Rb2ZnBr4 in I4/mmm by AM05 → atomic volume 34 Å^3/atom; vs measured: Rb2ZnBr4 (Pna21): volume = 35.64 Å³/atom (diffraction)
AlO in Immm, keeping the GaO lattice by DSH → theoretical E_g (direct) 4.450 eV
Ta2W4Nb in R-3m by HSE12s → atomic volume 17 Å^3/atom
Cu4As in I4/m, uniaxial strain ε = -2.4% along [110] by SOGGA11 → atomic volume 14 Å^3/atom
BaRhAs2 in R-3m by r²SCAN+SOC → theoretical energy band gap 0.0 eV
ordered Ta0.5Nb0.5VO5 in Amm2 by TASK (remark: doubtful) → conduction-band effective mass 1.26 m_0
LaPdAuZn in R3m by r2SCAN (remark: without LO-TO splitting) → highest phonon wavenumber at q = 0 (without LO–TO splitting) 178 cm-1
VInAsF6 in P3 by LDA → maximum local spin moment 2.989 Bohr magnetons
Ti2CSi in P63/mmc by optB86b-vdW (remark: doubtful) → mean density of states in a window of roughly ±0.2 eV centred on E_F 0.387 states/eV per atom
Ti4Cr in I4/m by r2SCAN → lowest zone-center optical phonon frequency (negative if imaginary) 54.33 cm-1
Na2Ag2ThS4 in C2/m by HSEsol → theoretical E_g (direct) 2.475 eV
ordered Mg0.5Hg0.5SnP2 in I-4 by PET-MAD-S 1.6 (machine-learned potential) → ΔE_f -0.2 eV/atom
W5Mo in Cmmm by WC → theoretical energy band gap 0.0 eV
tetragonal WO3 in P4/ncc, uniaxial strain ε = -1.5% along [110] by r2SCAN → theoretical energy band gap 1.6 eV; vs measured: unstrained WO3 (monoclinic, P21/c): band gap = 2.8 eV
VWAuPt in Pmmm, keeping the VWRhPt lattice by PET-OMat-S (machine-learned potential) → lowest zone-center optical phonon frequency (negative if imaginary) 92.20 cm-1
AgNiSn in P42/mmc by HSE06 → ΔE_f 0.0 eV/atom